DFT results

Crystal; Symmetry; Case; Theory; Result; expt.
FePd6Au; P4/mmm; (112) surface; DFT (r2SCAN); surface energy 1.48 J/m2; -
Cu₂MgGeTe₄; #121; -; hybrid DFT (HSE06); volume 28.6 Å³/atom; -
Sn5O2(PO4)2; P-1; -; DFT (r2SCAN); calculated band gap 3.03 eV; -
LiPdTe; #216; -; DFT (r2SCAN); energy of formation -0.71 eV/atom; -
ZnSiBi₂; #122; (211) facet; DFT (r2SCAN); surface energy 0.51 J/m2; -
CuGa₃As₂Te₂; #115; -; r2SCAN+rVV10; "elongation of the equilibrium shape 1; flatness of the equilibrium shape 1.36; share of the equilibrium shape on its main form of face 56 %; mean surface energy of the equilibrium shape 0.67 J/m²; formation energy of a 5 nm particle -0.231 eV per atom; sphericity of the equilibrium shape 0.928"; -
Cu₇MgSb₈F₄₈; #225; -; DFT (r2SCAN); "shear modulus 20 GPa; Young's modulus 56 GPa"; -
Ba₄VN₄; #2; (100) facet; r2SCAN+rVV10; surface energy 0.57 J/m2; -
SrLa₂Al₂O₇; #63; -; hybrid DFT (HSE06); "calculated least direct gap 4.70 eV; calculated band gap with spin-orbit coupling 4.70 eV"; -
ilmenite-type LiNbO₃; #148; gap: HSE06, wavelength: 589, thickness: 500; DFT (r2SCAN); calculated Kane energy of the transition across the least direct gap 0.12 eV; -
Ag18RhN6Se5O18; P1; -; DFT (r2SCAN); "density 6.59 g/cm³; energy above competing phases 363 meV/atom; cohesive energy 3.18 eV/atom"; -
Rb₆Na₄Tl₁₃; #204; -; r2SCAN+rVV10; energy of formation -0.18 eV/atom; -
Ho₂NiSi₃; #69; -; DFT (r2SCAN); volume 18.1 Å³/atom; -
matlockite-type PbBrF; -; -; HSE06+D3; volume 21.6 Å³/atom; volume 22.10 Å³/atom (diffraction)
TaVGeC; #164; -; DFT (r2SCAN); net moment 0.00 μB/atom; -
L12 TiIr3; Pm-3m; (111) surface; DFT (r2SCAN); adsorption energy of whole H2O in r2SCAN -0.80 eV; -